Computed values

hafnium zirconium vanadium nitride HfZrVN3 (P3m1), -0.8% biaxial strain in the (0001) plane | r2SCAN (remark: doubtful) | a-axis length 3.130 Å | unit-cell edge length c 7.568 Å | density 9.379 g/cm³ | average nearest-neighbor distance ⟨d_NN⟩ 2.174 Å | minimum first-shell distance around Zr 2.230 Å | largest Zr–ligand distance in the first coordination shell 2.300 Å
copper gallium selenide CuGa5Se8 (F-43m), on the lattice of CuAl5Se8 | r2SCAN | average nearest-neighbor distance ⟨d_NN⟩ 2.433 Å | mean first-shell distance ⟨R⟩ for the Ga site 2.552 Å
Mn-Ni-Sn compound Mn3Ni3Sn2 (Pm), +2.4% uniaxial strain along [100] | PBE | a-axis length 5.562 Å | unit-cell edge length b 4.336 Å | unit-cell edge length c 5.471 Å | density 8.376 g/cm³ | average nearest-neighbor distance ⟨d_NN⟩ 2.558 Å | minimum first-shell distance around Mn 2.487 Å
Co-Pt-Pd-Ni compound Co2PtPdNi4 (Pmmm) | PBEsol | density 11.69 g/cm³ | average nearest-neighbor distance ⟨d_NN⟩ 2.537 Å | a-axis length 3.588 Å | unit-cell edge length b 3.608 Å | unit-cell edge length c 7.181 Å | mean distance d_avg of the 12 nearest atoms from the Co site 2.542 Å
AgHV2O6 (R3) | vdW-DF-C09 | theoretical bandgap energy 1.09 eV
CsF (cesium fluoride), 2D slab, on the lattice of TlF | vdW-DF-cx (remark: doubtful) | electron effective mass m* 0.62 m0
SrCeO3 (strontium cerate) (P3m1), +0.8% biaxial strain in the (0001) plane | PBE+D3 | theoretical lowest direct bandgap 1.886 eV
tetragonal perovskite BTO | SevenNet-l3i5 (machine-learned potential) | lowest zone-center optical phonon frequency (negative if imaginary) -154.5 1/cm
gallium yttrium nitride GaYN2 (P-4m2) | PBE+D3(BJ) | mean atomic volume 14.6 Å³ per atom
double hexagonal close-packed magnesium | CHGNet 0.3.0 (machine-learned potential) (remark: without LO-TO splitting) | highest Γ-point phonon frequency 168 1/cm [observed: Mg (hcp, P63/mmc): highest zone-centre phonon = 7.23 THz (290 K, Γ3+ mode, from force-constant fit to measured phonon data)]
Ni-Ag compound NiAg (R-3m), +1.5% uniaxial strain along [0001] | SevenNet-l3i5 (machine-learned potential) | lowest zone-center optical phonon frequency (negative if imaginary) 95.23 1/cm
HfZrGe2O8 (I-4), +1.5% biaxial strain in the (001) plane | SevenNet-0 (machine-learned potential) | E(ε) − E(0) 5.920 meV/atom | average of the two in-plane principal stresses (tension taken as positive) 5.783 GPa
ordered ZnS0.5Se0.5 (P3m1) | HSE06@PBE | theoretical lowest direct bandgap 2.569 eV
titanium niobium tantalum carbide TiNb2TaC4 (P2/m), +2.4% uniaxial strain along [010] | PBEsol | mean atomic volume 10.9 Å³ per atom
NiRu (P4/mmm), on the lattice of NiFe | PBEsol | lowest zone-center optical phonon frequency (negative if imaginary) 229.7 1/cm
Fe-Co-Pt compound Fe3Co2Pt (P-3m1) | WC | magnetic moment 2.05 Bohr magnetons per atom
Ga2PBi (R3m), -3% uniaxial strain along [0001] | PBE | mean atomic volume 26.4 Å³ per atom
Y2InGaO6 (R3), +3% shear strain between [1-100] and [0001] | PBEsol | E(ε) − E(0) 2.253 meV/atom | shear stress component 1.829 GPa
magnesium zinc nitride Mg3ZnN (Pm-3m) | BLYP | DOS within ~0.2 eV of E_F 0.336 states/eV per atom | G_Hill 50.99 GPa | isotropic Young's modulus in the Voigt–Reuss–Hill (VRH) scheme 124.4 GPa | stiffness matrix element C11 128.8 GPa | stiffness matrix element C12 46.52 GPa | stiffness matrix element C44 58.87 GPa
tetragonal strontium hafnate | HSE06@PBE | theoretical bandgap energy 5.84 eV [observed: SrHfO3 (cubic perovskite, Pm-3m): band gap = 6.1 eV]
bismuth tantalum niobium oxide Bi2TaNbO8 (Pm) | PBEsol | minimum first-shell distance around Ta 1.900 Å | largest Ta–ligand distance in the first coordination shell 2.100 Å
CsMnOF3 (Pbam) | PBE+U | magnetic moment 0.50 Bohr magnetons per atom
zinc silicate phase II, -1.5% biaxial strain in the (001) plane | PBE | mean atomic volume 11.7 Å³ per atom [observed: unstrained Zn2SiO4 (R-3): volume = 12.42 Å³/atom (diffraction)]
ordered Sc0.875In0.125N (C2/m) | PBE | electron effective mass m* 0.29 m0
chromium niobium tungsten nitride Cr3Nb2WN6 (Cmmm) | PET-OMat-S (machine-learned potential) (remark: without LO-TO splitting) | highest Γ-point phonon frequency 602 1/cm
fcc silver | PBE | mean atomic volume 17.8 Å³ per atom [observed: volume = 17.05 Å³/atom (293 K, diffraction)]
rubidium potassium cadmium fluoride RbKCd2F6 (P4/mmm), on the lattice of RbKHg2F6 | HSE06@PBE | theoretical bandgap energy 4.96 eV
Cs4HgNi3F12 (Cmmm) | PBE+U | a-axis length 8.710 Å | unit-cell edge length b 17.36 Å | unit-cell edge length c 4.363 Å
titanium tin sulfide TiSn2S6 (P-3m1), on the lattice of TiSn2Se6 | optB88-vdW | theoretical lowest direct bandgap 0.533 eV
Hf-Au compound HfAu2 (I4/mmm) | PBEsol | DOS within ~0.2 eV of E_F 0.498 states/eV per atom | average Fermi velocity 3.090 10⁵ m/s
molybdenum zirconium nitride MoZrN2 (P4/mmm), on the lattice of HfZrN2 | PBE | average nearest-neighbor distance ⟨d_NN⟩ 2.285 Å | mean distance d_avg of the 6 nearest atoms from the Mo site 2.286 Å
Cu2As2O7 (C2), -2% biaxial strain in the (100) plane | PBE (remark: not the ground state) | mean atomic volume 12.9 Å³ per atom [observed: unstrained Cu2As2O7 (C2/c): volume = 12.40 Å³/atom (293 K, diffraction)]